Simulation summary

crystal & space group & case & method & remark & top zone-centre optical mode [cm⁻¹] & experiment \\
\hline
Au1 Cs1 S3 & C2/c & - & GGA-PBEsol & without LO-TO splitting & 420 & - \\
Si1 Te2 & Ibam & under biaxial strain of +1.5% in the (001) plane, other dimensions fixed & DFT-LDA & without LO-TO splitting & 400 & - \\
AgLuZn & P-62m & - & HSE & without LO-TO splitting & 171 & - \\
hexagonal WSi2 & P6222 & +2% biaxial strain in the (10-10) plane, other dimensions held & PET-MAD-S 1.6+D3(BJ) (machine-learned potential) & without LO-TO splitting & 415 & WSi2 (I4/mmm): highest zone-centre phonon = 450 cm⁻¹ (film, Raman scattering) \\
Ca1 La1 Pd1 Zn1 & Amm2 & - & GGA-PBEsol & without LO-TO splitting & 189 & - \\
S1 Se5 Sn7 Te1 & R3m & - & GGA-PBEsol & without LO-TO splitting & 200 & - \\
ordered GaAs₀.₅Sb₀.₅ & Cm & under uniaxial strain of +3% in the [100] direction, other dimensions fixed & r²SCAN & without LO-TO splitting & 244 & - \\
SnPb3Se3Te & R3m & - & GFN1-xTB (tight binding) & without LO-TO splitting & 196 & - \\
Cd1 P1 Pt5 & P4/mmm & - & HSE12 & without LO-TO splitting & 330 & - \\
As1 Ga3 In3 P5 & P3m1 & - & PET-OMat-S (machine-learned potential) & without LO-TO splitting & 355 & - \\
Te2 V3 & I4/mmm & - & HSE06+D3(BJ) & without LO-TO splitting & 358 & - \\
ordered Mg₀.₅Cd₀.₂₅Zn₀.₂₅O & P4̄m2 & - & GGA-PBEsol & without LO-TO splitting & 604 & - \\
ordered ScTe₀.₅Se₀.₅ & R3̄m & - & PET-OMat-S (machine-learned potential) & without LO-TO splitting & 238 & - \\
Ir1 Pt2 Zn1 & P4/mmm & - & GGA-PBEsol & without LO-TO splitting & 205 & - \\
Mo3 Se2 Te6 Ti1 & P3m1 & -2% strain applied along the [11̄00] axis & r²SCAN+rVV10 & without LO-TO splitting & 328 & - \\
Ti5 W1 & R32 & - & EAM (force field) & without LO-TO splitting & 285 & - \\
Ir1 Mo2 Rh1 & Pmmm & - & GGA-PBEsol & without LO-TO splitting & 222 & - \\
Mg1 O4 Se1 & I4̄ & - & GGA-PBEsol & without LO-TO splitting & 881 & - \\
B2 Ni1 Y1 & Amm2 & - & DFT-LDA & without LO-TO splitting & 1029 & - \\
Mn7Pd & Im-3m & - & HSE & without LO-TO splitting & 239 & - \\
K3 Se1 Ta1 Te3 & R3m & +0.8% strain applied along the [11̄00] axis & GGA-PBEsol & without LO-TO splitting & 278 & - \\
Pt2 Rh1 Sc1 & P4/mmm & -1% strain applied along the [100] axis & r²SCAN & without LO-TO splitting & 240 & - \\
Al5 As2 Bi1 P2 & R3m & -0.5% biaxial strain parallel to (0001) & GGA-PBEsol & without LO-TO splitting & 429 & - \\
Mg3HgS4 & Cmmm & - & SevenNet-l3i5 (machine-learned potential) & without LO-TO splitting & 273 & - \\